First-principles data

r2SCAN predicts that OsCaBaO6 (P3, #143) has a cell volume per atom of 13.2 Å3/atom.

r2SCAN predicts that Si2Ge3 (R-3m) has a cell volume per atom of 21.7 Å3/atom.

GFN1-xTB (tight binding) gives white tin (Sn) (+1% axial strain in the [001] direction) a cell volume per atom of 22.4 Å3/atom. Experimentally, unstrained Sn (I41/amd) has a volume of 27.05 Å³/atom (diffraction).

SCAN+rVV10 predicts that CuLi4NBr2 (Immm, #71) has a cell volume per atom of 16.7 Å3/atom.